Simulation summary

Calculations on Ba4SbP in Cmcm with PBEsol yield a bulk modulus of 28 GPa.
With HSE06, we obtain for hcp cadmium (external pressure of 6 GPa) (remark: doubtful: the k-mesh, or the interpolation on it, may be too coarse) a volume per atom of 20.0 Å3/atom. In experiments on Cd (P63/mmc) at ambient pressure, the volume is 21.59 Å³/atom (diffraction).
Calculations on lithium orthoniobate in I4/mmm, No. 139 (external pressure of 1.5 GPa) with PBEsol yield a volume per atom of 8.7 Å3/atom. In the lab, Li3NbO4 (C2/m) at ambient pressure shows a volume of 9.48 Å³/atom (300 K, diffraction).
With MACE-MPA-0 (machine-learned potential), we obtain for PbMg<sub>6</sub>O<sub>8</sub> in Fm-3m, No. 225 a softest optical mode frequency at q = 0 (negative if unstable) of 135.2 cm⁻¹.
Calculations on AuCs<sub>3</sub>SeS in R3c, No. 161 with PBEsol yield a low-frequency dielectric constant of 7.4.
Calculations on Ga<sub>2</sub>Te<sub>2</sub>S in Cc, No. 9 with PET-OMat-S (machine-learned potential) yield a volume per atom of 31.4 Å3/atom.
Calculations on MnFeZnAl3 in I4/mmm (on the lattice of MnFeAgAl3) with PET-OMat-S (machine-learned potential) (remark: without LO-TO splitting) yield a highest-frequency Γ mode without LO–TO splitting of 354 cm⁻¹.
Calculations on scandium digermanide in Cmcm, No. 63 (-1% isotropic strain within the (001) plane) with PBEsol yield a softest optical mode frequency at q = 0 (negative if unstable) of 90.79 cm⁻¹.